Calculated properties

formula & symmetry & system & functional & result & observed \\
\hline
β-WP$_2$ & - & - & LDA & volume per atom 14.4 Å3/atom & volume = 14.64 Å³/atom (diffraction) \\
LaIrP & I4$_1$md & - & PBEsol & formation energy from the elements -1.20 eV per atom & - \\
Al$_2$Ga$_2$SiO$_8$ & C2/m & Sn-for-Ga substitution, 1-in-4 replacement & PBE & a 12.34 angstrom; lattice constant b 2.946 angstrom; unit-cell parameter c 9.464 angstrom; mean distance between the dopant and its 4 nearest neighbours 2.044 angstrom; volumetric strain based on volume per atom 3.595 % & - \\
Li$_2$GeO$_3$(100) slab & Cmc2$_1$ & film 4.8 angstroms in thickness & PBE & ionisation energy 6.07 eV & - \\